Computed values

[LDA] ScZrRuCu in P4/nmm, #129, compare: mixture: V_LDA = 16.15 Å^3/atom, energy of formation ΔEf (DFT-LDA) = -0.410 eV per atom
[LDA] Sr7PtSn8O24 in P4mm, #99, compare: mixture: V_LDA = 13.00 Å^3/atom, energy of formation ΔEf (DFT-LDA) = -2.381 eV per atom
[LDA] CsCl-type LiPd in Pm-3m, #221, compare: elements: V_LDA = 12.11 Å^3/atom, energy of formation ΔEf (DFT-LDA) = -0.401 eV per atom; vs expt.: volume 13.31 Å³/atom (diffraction)
[LDA] Fe2GaB2 in Cmmm, compare: mixture: V_LDA = 8.57 Å^3/atom, energy of formation ΔEf (DFT-LDA) = -0.287 eV per atom, LDA max. site moment = 0.00 μ_B
[LDA] Y3Co8Ge in P63/mmc, #194, compare: mixture: V_LDA = 13.40 Å^3/atom, energy of formation ΔEf (DFT-LDA) = -0.301 eV per atom, LDA max. site moment = 0.56 μ_B
[LDA] V5S8 in C2/m, #12, compare: elements: V_LDA = 14.94 Å^3/atom, energy of formation ΔEf (DFT-LDA) = -1.097 eV per atom, LDA max. site moment = 1.01 μ_B
[LDA] 2H-Si, compare: elements: V_LDA = 19.69 Å^3/atom, energy of formation ΔEf (DFT-LDA) = 0.010 eV per atom; vs expt.: Si (Fd-3m): volume 20.02 Å³/atom (diffraction)
[LDA] MgTa2O6 in P321, compare: structure: V_LDA = 11.12 Å^3/atom, energy of formation ΔEf (DFT-LDA) = -3.169 eV per atom; vs expt.: MgTa2O6 (P42/mnm): volume 11.38 Å³/atom (diffraction)